[LAK] cubic AlSb (No. 216): atomic volume = 30.8 A^3/atom [measured: volume 28.86 Å³/atom (diffraction)]
[PET-OMAD-S (machine-learned potential)] tetragonal RuPb2 (No. 136): atomic volume = 25.6 A^3/atom
[PBE] Sr2HfZrO6 (P21/c): atomic volume = 14.0 A^3/atom
[MACE-MPA-0 (machine-learned potential)] orthorhombic TaW (No. 65): atomic volume = 17.0 A^3/atom
[LDA] trigonal SrAlGeH (No. 156): atomic volume = 18.2 A^3/atom
[PBEsol] β-Sn (No. 141): atomic volume = 26.9 A^3/atom [measured: volume 27.06 Å³/atom (298 K, diffraction)]
[PBE] trigonal Ba3Zn3As2TeO14 (No. 150): atomic volume = 15.7 A^3/atom
[PBE] monoclinic Ta2WMo2 (No. 12): atomic volume = 16.7 A^3/atom
[r2SCAN] GaAlNAs (P2221): atomic volume = 16.1 A^3/atom
[PBE] Pb2Si (Imm2): atomic volume = 34.9 A^3/atom
[PET-OMat-S (machine-learned potential)] rhombohedral Sn3SiGeC3 (No. 160): atomic volume = 17.5 A^3/atom
[PBEsol] trigonal AlInCO (No. 156): atomic volume = 14.1 A^3/atom
[RPBE] cubic La4AsN3 (No. 221): atomic volume = 22.4 A^3/atom
[MEAM (force field)] face-centered cubic Pd: atomic volume = 14.7 A^3/atom [measured: volume 14.71 Å³/atom (diffraction)]
[RPBE] Ca2CrWO8 (I-4m2): atomic volume = 15.4 A^3/atom
[AM05] ferroelectric LiNbO3 (R3c): atomic volume = 10.7 A^3/atom [measured: volume 10.61 Å³/atom (293 K, diffraction)]
[PBE] CdHgIn2Al2O8 (Pm): atomic volume = 12.8 A^3/atom
[PBEsol+D3(BJ)] orthorhombic Cd3F2Br2Cl2 (No. 69): atomic volume = 27.5 A^3/atom
[PBE] tetragonal WMoN (No. 109): atomic volume = 12.1 A^3/atom
[PBE] MnPdNiAl (P4mm): atomic volume = 13.6 A^3/atom
[RPBE] triclinic Hg2MgZn3Se6 (No. 1): atomic volume = 28.0 A^3/atom
[MACE-MPA-0 (machine-learned potential)] rhombohedral YInAlGaO6 (No. 146): atomic volume = 11.1 A^3/atom
[PBE] hexagonal Ni2HgPb (No. 187): atomic volume = 18.5 A^3/atom
[MACE-MPA-0 (machine-learned potential)] rhombohedral In2Al5 (No. 166): atomic volume = 19.6 A^3/atom
[PBE] orthorhombic K2MnTe2 (No. 72): atomic volume = 37.6 A^3/atom [measured: volume 36.25 Å³/atom (diffraction)]
[PBE] monoclinic Ge3SnSi2N8 (No. 6): atomic volume = 12.6 A^3/atom
[r2SCAN] ZrNb2N3 (Amm2): atomic volume = 11.3 A^3/atom
[PBE+D3(BJ)] hexagonal Ti3Mo2WSe12 (No. 189): atomic volume = 20.3 A^3/atom
[LDA] tetragonal CoNiSi4 (No. 123): atomic volume = 12.3 A^3/atom
[SevenNet-l3i5 (machine-learned potential)] tetragonal HfZrTiGeO8 (No. 82): atomic volume = 10.8 A^3/atom
[PBEsol] tetragonal Zr3Si (No. 86): atomic volume = 20.0 A^3/atom
[PBEsol] cubic Cs2NbSbO6 (No. 225): atomic volume = 13.8 A^3/atom